DFT results

Ti4BaO9 (No. 59) | r²SCAN | mean atomic volume 12.5 A^3/atom
AlCo2O4 (No. 74) | r²SCAN | mean atomic volume 9.4 A^3/atom
Tb2Te3 (No. 70) | r²SCAN | mean atomic volume 35.6 A^3/atom
RhZr10Sb5 (No. 97) | r²SCAN | mean atomic volume 21.7 A^3/atom
RbScSe2O6 (No. 148) | r²SCAN | mean atomic volume 16.4 A^3/atom [experiment: RbScSe2O6 (P63mc): volume 16.57 Å³/atom (298 K, diffraction)]
LaMgGa (P-62m) | PBEsol | mean atomic volume 24.7 A^3/atom [experiment: volume 25.56 Å³/atom (diffraction)]
AuRb2I4 (No. 65) | r²SCAN | mean atomic volume 45.9 A^3/atom
Al4ZnSr3 (No. 186) | r²SCAN | mean atomic volume 26.1 A^3/atom